First-principles data

tetragonal DyBi2O4Cl (space group P4/mmm, #123) | DFT-HSE06 | ε_inf: 4.86 | RI: 2.20 | optical birefringence: 0.143 | sub-bandgap reflectance: 0.141 | electronic part of the polarisability (αel): 17.9 Å³ per formula unit
monoclinic V2O3(OH)2 (space group C2/m, #12) | r2SCAN+U+rVV10 and HSE06 | ε_inf: 4.96 | ionic contribution to the dielectric constant: 31.1 | RI: 2.23 | optical birefringence: 0.624 | sub-bandgap reflectance: 0.145 | electronic part of the polarisability (αel): 11.6 Å³ per formula unit
tetragonal La2Pt2O5 (space group P42/m, #84) | DFT-r2SCAN | ε_inf: 6.58 | ionic contribution to the dielectric constant: 12.2 | RI: 2.56 | optical birefringence: 0.287 | sub-bandgap reflectance: 0.193 | electronic part of the polarisability (αel): 19.8 Å³ per formula unit
CdCl2 (space group R-3m) | DFT-HSE06 | ε_inf: 3.21 | RI: 1.79 | optical birefringence: 0.141 | sub-bandgap reflectance: 0.080 | electronic part of the polarisability (αel): 7.49 Å³ per formula unit [expt.: refractive index 1.85 (at 589 nm, middle principal value)]
zircon (ZrSiO4) | DFT-HSE06 | ε_inf: 3.69 | RI: 1.92 | optical birefringence: 0.054 | sub-bandgap reflectance: 0.099 | electronic part of the polarisability (αel): 7.41 Å³ per formula unit [expt.: electronic permittivity 3.84 (zircon, at optical frequencies, approximate), refractive index 1.93 (zircon, at 589 nm, single value listed), size of the birefringence 0.055 (zircon, single crystal, visible)]
triclinic Ba2Cu2F7 (space group P-1, #2) | DFT-HSE06 | ε_inf: 3.80 | RI: 1.95 | optical birefringence: 1.067 | sub-bandgap reflectance: 0.104 | electronic part of the polarisability (αel): 21.6 Å³ per formula unit
Ni5O8 (space group R-3m) | DFT-HSE06 | ε_inf: 7.14 | RI: 2.67 | optical birefringence: 0.933 | sub-bandgap reflectance: 0.207 | electronic part of the polarisability (αel): 21.4 Å³ per formula unit
monoclinic Na2Sb4O7 (space group C2/c, #15) | DFT-HSE06 | ε_inf: 3.59 | RI: 1.89 | optical birefringence: 0.164 | sub-bandgap reflectance: 0.096 | electronic part of the polarisability (αel): 26.4 Å³ per formula unit
monoclinic NaBN2H6 (space group P21/c, #14) | DFT-HSE06 | ε_inf: 2.38 | RI: 1.54 | optical birefringence: 0.032 | sub-bandgap reflectance: 0.046 | electronic part of the polarisability (αel): 6.72 Å³ per formula unit
ZnSc2O4 spinel | DFT-r2SCAN | ε_inf: 4.15 | ionic contribution to the dielectric constant: 11.3 | RI: 2.04 | optical birefringence: 0.000 | sub-bandgap reflectance: 0.117 | electronic part of the polarisability (αel): 10.2 Å³ per formula unit
monoclinic Hg2AsCl2 (space group C2/m, #12) | r2SCAN and r2SCAN+rVV10 | ε_inf: 6.56 | ionic contribution to the dielectric constant: 12.2 | RI: 2.56 | optical birefringence: 0.223 | sub-bandgap reflectance: 0.192 | electronic part of the polarisability (αel): 19.7 Å³ per formula unit
Ruddlesden–Popper Sr2FeO3F | DFT-HSE06 | ε_inf: 3.64 | RI: 1.91 | optical birefringence: 0.163 | sub-bandgap reflectance: 0.097 | electronic part of the polarisability (αel): 11.0 Å³ per formula unit
weberite Na2NiGaF7 | r2SCAN+U and HSE06 | ε_inf: 2.02 | RI: 1.42 | optical birefringence: 0.015 | sub-bandgap reflectance: 0.030 | electronic part of the polarisability (αel): 8.17 Å³ per formula unit | maximum polar-mode LO frequency ωLO: 610 cm⁻¹
rhombohedral Mg2InVO6 (space group R3, #146) | DFT-r2SCAN | ε_inf: 5.04 | ionic contribution to the dielectric constant: 14.0 | RI: 2.25 | optical birefringence: 0.063 | sub-bandgap reflectance: 0.147 | electronic part of the polarisability (αel): 14.6 Å³ per formula unit
cubic BaGe2S5 (space group Fd-3m, #227) | r2SCAN and r2SCAN+rVV10 (remark: has imaginary modes) | ε_inf: 4.73 | RI: 2.18 | optical birefringence: 0.000 | sub-bandgap reflectance: 0.137 | electronic part of the polarisability (αel): 27.6 Å³ per formula unit | maximum polar-mode LO frequency ωLO: 451 cm⁻¹
monoclinic GeS (space group P21/m, #11) | r2SCAN and r2SCAN+rVV10 | ε_inf: 13.4 | ionic contribution to the dielectric constant: 10.7 | RI: 3.66 | optical birefringence: 1.501 | sub-bandgap reflectance: 0.326 | electronic part of the polarisability (αel): 8.29 Å³ per formula unit [expt.: GeS (Pnma): electronic permittivity 14.8 (along c), refractive index 3.267 (at 589 nm)]
orthorhombic SrCu3O4 (space group Cmmm, #65) | r2SCAN and HSE06 | ε_inf: 4.38 | ionic contribution to the dielectric constant: 4.79 | RI: 2.09 | optical birefringence: 0.508 | sub-bandgap reflectance: 0.125 | electronic part of the polarisability (αel): 13.4 Å³ per formula unit
CuSCN (space group P63mc) | DFT-HSE06 | ε_inf: 4.03 | RI: 2.01 | optical birefringence: 0.469 | sub-bandgap reflectance: 0.112 | electronic part of the polarisability (αel): 8.13 Å³ per formula unit
orthorhombic Ba2PdO3 (space group Immm, #71) | DFT-HSE06 | ε_inf: 4.72 | RI: 2.17 | optical birefringence: 0.208 | sub-bandgap reflectance: 0.137 | electronic part of the polarisability (αel): 13.9 Å³ per formula unit
zeolite Li-A(BW) (LiAlSiO4·H2O) | DFT-HSE06 | ε_inf: 2.28 | RI: 1.51 | optical birefringence: 0.030 | sub-bandgap reflectance: 0.041 | electronic part of the polarisability (αel): 7.55 Å³ per formula unit
orthorhombic TlTeF5 (space group Pnma, #62) | DFT-HSE06 | ε_inf: 2.71 | RI: 1.65 | optical birefringence: 0.065 | sub-bandgap reflectance: 0.060 | electronic part of the polarisability (αel): 10.1 Å³ per formula unit
monoclinic La3ONS2 (space group C2/m, #12) | DFT-r2SCAN | ε_inf: 5.59 | ionic contribution to the dielectric constant: 12.2 | RI: 2.36 | optical birefringence: 0.042 | sub-bandgap reflectance: 0.164 | electronic part of the polarisability (αel): 23.4 Å³ per formula unit
BaYbSi4N7 (space group P63mc) | DFT-HSE06 | ε_inf: 4.73 | RI: 2.18 | optical birefringence: 0.001 | sub-bandgap reflectance: 0.137 | electronic part of the polarisability (αel): 20.4 Å³ per formula unit
hexagonal Eu4OCl6 (space group P63mc, #186) | DFT-HSE06 | ε_inf: 3.37 | RI: 1.84 | optical birefringence: 0.019 | sub-bandgap reflectance: 0.087 | electronic part of the polarisability (αel): 28.1 Å³ per formula unit